Simulation summary

Cs2(AsF6)F (space group P4/nmm, #129) | r2SCAN | cell volume per atom: 21.2 Å³/atom
GdPd3 intermetallic (space group Pm-3m, #221) | r2SCAN | cell volume per atom: 17.4 Å³/atom; vs experimental value: volume = 16.98 Å³/atom (diffraction)
potassium iron oxide K4Fe13O21 (space group C2/m, #12) | r2SCAN+U | cell volume per atom: 12.6 Å³/atom
sodium strontium phosphide NaSrP (space group P-62m, #189) | HSE06 | cell volume per atom: 25.3 Å³/atom
antifluorite diberyllium boride | r2SCAN | cell volume per atom: 8.0 Å³/atom; vs experimental value: volume = 8.49 Å³/atom (diffraction)
LaAsSe (space group P21/m, #11) | r2SCAN+rVV10 | cell volume per atom: 25.7 Å³/atom
Sm2Rh2In intermetallic (space group P4/mbm, #127) | r2SCAN | cell volume per atom: 21.9 Å³/atom
niobium manganese germanide NbMnGe (space group P-62m, #189) | PBE | cell volume per atom: 14.9 Å³/atom; vs experimental value: volume = 14.94 Å³/atom (diffraction)